Crystal  Symmetry  Case  experiment  Method  Mean atomic volume [Å³/atom]
LiSbS2  P4/mmm  -  -  DFT-PBE  20.6
PdPt3Ge2Si2  Pm  +1.2% biaxial strain in the (001) plane  -  DFT-PBE  16.3
Zn3S2Se  Cm  -0.8% uniaxial strain along [100]  -  DFT-PBEsol  20.2
ordered GeS0.25Se0.25Te0.5  Pm  Pm order with 33% unlike pairs  -  rev-vdW-DF2  25.3
tellurium(II) bromide  P42/mnm  -  -  r²SCAN+D3(BJ)  42.4
CsAlO2  Fd-3m  -  volume = 16.60 Å³/atom (diffraction)  DFT-PBE  17.4
Zr2GeSiO8  I-4  -1.2% uniaxial strain along [001]  -  MACE-MPA-0 (machine-learned potential)  10.5
Pb2NbZrO6  P4/mmm  -  -  PET-MAD-S 1.6 (machine-learned potential)  13.8
FeCo2NiB4  Pm  -1.5% biaxial strain in the (100) plane  -  MACE-MPA-0 (machine-learned potential)  7.7
ordered Sc0.5Al0.5N  P4/mmm  +1% biaxial strain in the (001) plane  -  DFT-PBE  10.3
GeO2  P42/nmc  -  GeO2 (P42/mnm): volume = 9.23 Å³/atom (diffraction)  PBE+D3(BJ)  11.8
Si4SSe7  C2  -  -  DFT (LDA)  23.9